DFT results

## RbWCl6 [R-3m]
r²SCAN results
cell volume per atom: 28.1 Å³ per atom

## Mg2Zn3S3O2 [P1]
MACE-MPA-0+D3(BJ) (machine-learned potential) results
cell volume per atom: 16.5 Å³ per atom

## Ba2Cu2BiS5 [C2/m]
r²SCAN results
cell volume per atom: 23.7 Å³ per atom

## Ba3Sr2Pt [Immm]
r²SCAN results
cell volume per atom: 53.3 Å³ per atom

## SrZnBiSb [I4/mmm]
PBEsol results
cell volume per atom: 27.6 Å³ per atom

## Ca2AlGeAs [P21/m]
HSE06 results
cell volume per atom: 24.7 Å³ per atom

## Fe3Al2B2 [Cmmm]
PBEsol results
cell volume per atom: 9.6 Å³ per atom

## Ca5AuZn4 [P4/mmm]
r²SCAN results
cell volume per atom: 24.2 Å³ per atom

## NaO4I [C2/c]
MACE-MPA-0 (machine-learned potential) results
cell volume per atom: 16.0 Å³ per atom
experiment: NaO4I (I41/a): volume = 14.18 Å³/atom (diffraction)

## MgNi5 [Cmmm]
EAM (force field) results
cell volume per atom: 13.2 Å³ per atom

## RhCoHgGa [F-43m]
MACE-MPA-0 (machine-learned potential) results
cell volume per atom: 15.1 Å³ per atom

## SrPbSe2 [R-3m]
PBEsol results
cell volume per atom: 29.3 Å³ per atom

## SrAl5Ga [P4mm]
MACE-MPA-0 (machine-learned potential) results
cell volume per atom: 21.5 Å³ per atom

## Sc3RuGa2Al2Zn [Amm2]
PBEsol results
cell volume per atom: 17.1 Å³ per atom

## Ti12Sn3Pb [Imm2]
r²SCAN+rVV10 results
cell volume per atom: 17.8 Å³ per atom

## Ti8Co3Ni [C2/m]
HSE06 results
remark: doubtful
cell volume per atom: 14.7 Å³ per atom

## MgScIr2Ga2 [P-3m1]
PET-OMat-S (machine-learned potential) results
cell volume per atom: 16.0 Å³ per atom

## CaYAsS [R3m]
PBEsol results
cell volume per atom: 23.4 Å³ per atom

## HgSn3SbAs [P21/m]
PBEsol results
cell volume per atom: 26.1 Å³ per atom

## CsCNSe [Pnma]
PBEsol results
cell volume per atom: 26.9 Å³ per atom

## V2CrW [Imm2]
PBEsol results
remark: doubtful: it relaxed to a cell whose proportions differ from the given one's by over 8%
cell volume per atom: 13.2 Å³ per atom

## Zr4Co [Ibam]
EAM (force field) results
cell volume per atom: 20.3 Å³ per atom

## SrCuNiF6 [C2]
MACE-MPA-0 (machine-learned potential) results
cell volume per atom: 14.7 Å³ per atom

## Fe6CoPd5 [Immm]
r²SCAN results
cell volume per atom: 13.4 Å³ per atom

## ordered Sr0.5Ca2.5Zn2 [P4/mmm]
PBEsol results
cell volume per atom: 27.6 Å³ per atom

## Mg2Pt5P2 [P4/mmm]
PET-OMat-S (machine-learned potential) results
cell volume per atom: 15.9 Å³ per atom

## Ba3TcO6 [C2/m]
MACE-MPA-0 (machine-learned potential) results
cell volume per atom: 17.4 Å³ per atom

## TaSn4S5Se5 [Cm]
r²SCAN+D3(BJ) results
cell volume per atom: 24.4 Å³ per atom

## Sn2GeSiO8 [Imm2]
HSE06 results
cell volume per atom: 10.3 Å³ per atom

## Y2CuAgSe4 [Pm]
r²SCAN results
cell volume per atom: 24.6 Å³ per atom

## MgBePbGeP4 [I-4]
r²SCAN results
cell volume per atom: 21.4 Å³ per atom

## Mg6CuZn [I4/mmm]
PET-MAD-S 1.6 (machine-learned potential) results
cell volume per atom: 19.4 Å³ per atom